{"compound": "Ag2 Be1 Ge1 S4", "space_group": "I-42m, tetragonal", "method": "DFT (LDA)", "atomic volume [Å3/atom]": 19}
{"compound": "Mg1 S2 Se2 Zn3", "space_group": "P3m1, trigonal", "method": "DFT-PBEsol", "remark": "without LO-TO splitting", "highest-frequency Γ mode without LO–TO splitting [1/cm]": 352}
{"compound": "Ti2CuIn", "space_group": "P4/mmm", "method": "PET-OMat-S (machine-learned potential)", "lowest optical phonon frequency at Γ (imaginary shown as negative) [1/cm]": 103.1}
{"compound": "Sn1 V1", "space_group": "P6/mmm, hexagonal", "method": "vdW-DF3-opt2", "formation energy [eV/atom]": 0.0}
{"compound": "Ag2 K2 S4 Th1", "space_group": "C2/m, monoclinic", "system": "ε_[100] = -0.8%, uniaxial", "method": "SevenNet-0 (machine-learned potential)", "remark": "without LO-TO splitting", "highest-frequency Γ mode without LO–TO splitting [1/cm]": 271}
{"compound": "Al1 La1 S1 Se1", "space_group": "Pm, monoclinic", "system": "biaxial ε_∥ = +1.6%, (001) plane", "method": "PET-OMAD-S (machine-learned potential)", "elastic strain energy [meV/atom]": 3.791, "average in-plane stress (σ_xx + σ_yy)/2 (tensile > 0) [GPa]": 1.607}
{"compound": "4H-ZnS", "space_group": "P63mc, hexagonal", "system": "ε_[11-20] = -1%, uniaxial", "method": "DFT (LDA)", "elastic strain energy [meV/atom]": 0.595, "σ (uniaxial, tension positive) [GPa]": -1.026}
{"compound": "Ag1 Cu1 Mn1 Si1 Te4", "space_group": "I-4, tetragonal", "method": "PBEsol+SOC", "net spin moment [μ_B/atom]": 0.6}
{"compound": "Ag1 In1 Se4 Zn2", "space_group": "I-42m, tetragonal", "system": "biaxial ε_∥ = -1.5%, (001) plane", "method": "DFT-PBEsol", "calculated lowest direct band-gap energy E_dir [eV]": 0.373}
{"compound": "Al2 C1 N2 O2", "space_group": "P63/mmc, hexagonal", "method": "WC", "hole eff. mass (directional harmonic avg.) [m_0]": 1.394}
{"compound": "La2 Si2 Te1", "space_group": "R-3m, rhombohedral", "method": "DFT-PBEsol", "elastic stiffness coefficient c33 [GPa]": 130.2, "elastic stiffness coefficient c44 [GPa]": 57.97, "orientationally averaged unscreened plasma frequency [eV]": 4.279, "intraband plasma frequency ω_p (E ∥ ab) [eV]": 5.169, "Drude plasma energy ħω_p along the c axis [eV]": 1.226, "ρ_0λ averaged over transport directions [10⁻¹⁶ Ω m²]": 18.63}
{"compound": "Ni1 Pt5", "space_group": "Amm2, orthorhombic", "method": "EAM (force field)", "atomic volume [Å3/atom]": 14}
{"compound": "Hg1 Pt1 Ti1", "space_group": "P4/nmm, tetragonal", "system": "shear strain of +3.6% between the [100] and [001] directions", "method": "DFT-HSE06", "remark": "without LO-TO splitting", "highest-frequency Γ mode without LO–TO splitting [1/cm]": 267}
{"compound": "Pt1 S1", "space_group": "P42/mmc, tetragonal", "system": "ε_[100] = -0.5%, uniaxial", "method": "BEEF-vdW", "elastic strain energy [meV/atom]": 0.235, "σ (uniaxial, tension positive) [GPa]": -0.724}
{"compound": "Eu3 Se2 Sn2 Te3", "space_group": "R3m, rhombohedral", "method": "MACE-MPA-0 (machine-learned potential)", "atomic volume [Å3/atom]": 32}
{"compound": "I4 Rb1 S1 Ta1", "space_group": "C2, monoclinic", "method": "optB88-vdW", "formation energy [eV/atom]": -1.3}
{"compound": "Ag1 Au1 Cu1 Sb1 Te4", "space_group": "P222, orthorhombic", "system": "keeping the AgAuCuVTe4 lattice", "method": "HISS", "calculated band gap [eV]": 0.0}
{"compound": "Au1 Ba2", "space_group": "P-3m1, trigonal", "system": "shear strain of +1.5% between the [11-20] and [0001] directions", "method": "DFT-PBEsol", "lowest optical phonon frequency at Γ (imaginary shown as negative) [1/cm]": 61.33}
{"compound": "Au3 Ga1 Sr2", "space_group": "Pmm2, orthorhombic", "method": "DFT-HSE06", "remark": "without LO-TO splitting", "highest-frequency Γ mode without LO–TO splitting [1/cm]": 185}
{"compound": "tetragonal YOF", "method": "DFT-HSE06", "calculated lowest direct band-gap energy E_dir [eV]": 6.880, "experiment": "YOF (R-3m): band gap 7.2 eV (powder)"}
{"compound": "Au1 Pt1 Ru1 V1", "space_group": "Pmmm, orthorhombic", "system": "biaxial ε_∥ = -3%, (100) plane", "method": "PBEsol+SOC", "net spin moment [μ_B/atom]": 0.1}
{"compound": "Br5 Hf1 I1 Rb2", "space_group": "I4mm, tetragonal", "method": "DFT-r2SCAN", "mass per unit volume [g/cm^3]": 4.446, "average nearest-neighbor distance ⟨d_NN⟩ [angstrom]": 2.911, "a-axis lattice constant [angstrom]": 7.674, "unit cell dimension c [angstrom]": 11.11, "average distance from the I site to the atoms in its nearest-neighbour shell [angstrom]": 2.872}
{"compound": "Pt1 S6 Se2 Sn3", "space_group": "P3m1, trigonal", "system": "ε_[11-20] = -2.4%, uniaxial", "method": "r2SCAN+D3(BJ)", "remark": "without LO-TO splitting", "highest-frequency Γ mode without LO–TO splitting [1/cm]": 367}
{"compound": "Al1 B2 N3", "space_group": "P-4m2, tetragonal", "system": "biaxial ε_∥ = +0.5%, (001) plane", "method": "HSE06+BSE", "refractive index at λ = 589 nm from the Bethe–Salpeter equation": 2.191}